Computed values

With MACE-MPA-0 (machine-learned potential), we obtain for PdNi3Ge2Si2 (space group Pm, No. 6) (remark: without LO-TO splitting) a highest zone-center phonon frequency of 331 cm-1.
With rev-vdW-DF2, we obtain for Bi2O3 (bismuth sesquioxide) (space group Fd-3m, No. 227) (remark: without LO-TO splitting) a highest zone-center phonon frequency of 595 cm-1.
Calculations on ordered ZnS0.5Se0.5 (space group Pmn21, No. 31) (under biaxial strain of -0.8% in the (010) plane) with PBEsol (remark: without LO-TO splitting) yield a highest zone-center phonon frequency of 326 cm-1.
With GFN1-xTB (tight binding), we obtain for SnSi2Ge3 (space group Imm2) (remark: without LO-TO splitting) a highest zone-center phonon frequency of 351 cm-1.
With PET-MAD-S 1.6 (machine-learned potential), we obtain for K2CuBiBr6 (space group Fm-3m, No. 225) (remark: without LO-TO splitting) a highest zone-center phonon frequency of 190 cm-1.
Calculations on Ag3AsSe4 (space group I-42m, No. 121) with vdW-DF-C09 (remark: without LO-TO splitting) yield a highest zone-center phonon frequency of 239 cm-1.
Calculations on Li4NiHg2Sn (space group R3m) with PET-OMat-S (machine-learned potential) (remark: without LO-TO splitting) yield a highest zone-center phonon frequency of 361 cm-1.
With revPBE+D3(BJ), we obtain for Li2HgI4 (space group I-4, No. 82) (remark: without LO-TO splitting) a highest zone-center phonon frequency of 350 cm-1.
With PBEsol, we obtain for B1 rubidium chloride (remark: without LO-TO splitting) a highest zone-center phonon frequency of 113 cm-1. In experiments on RbCl (Fm-3m), the highest zone-centre phonon is 118 cm⁻¹ (film, far-infrared transmission).
With PET-OMat-S (machine-learned potential), we obtain for TaMo2N3 (space group P-6m2, No. 187) (remark: without LO-TO splitting) a highest zone-center phonon frequency of 543 cm-1.
With PBE, we obtain for Si5C3Ge2 (space group I-4m2, No. 119) (remark: without LO-TO splitting) a highest zone-center phonon frequency of 674 cm-1.
Calculations on YTiO3 (space group Pm-3m) with MACE-MPA-0 (machine-learned potential) (remark: without LO-TO splitting) yield a highest zone-center phonon frequency of 652 cm-1. Measurements on YTiO3 (Pnma) find a highest zone-centre phonon of 650 cm⁻¹ (single crystal, 80 K, polarized Raman scattering).
With SevenNet-l3i5 (machine-learned potential), we obtain for Co3Ni2Si10 (space group Immm, No. 71) (remark: without LO-TO splitting) a highest zone-center phonon frequency of 424 cm-1.
Calculations on B20 RuGe (space group P213, No. 198) with PBEsol (remark: without LO-TO splitting) yield a highest zone-center phonon frequency of 301 cm-1.
Calculations on GaAlSb2 (space group R3m) (+1.5% biaxial strain in the (0001) plane) with PBE (remark: without LO-TO splitting) yield a highest zone-center phonon frequency of 304 cm-1.
Calculations on InGa2P2Sb (space group P3m1, No. 156) with PET-OMAD-S (machine-learned potential) (remark: without LO-TO splitting) yield a highest zone-center phonon frequency of 341 cm-1.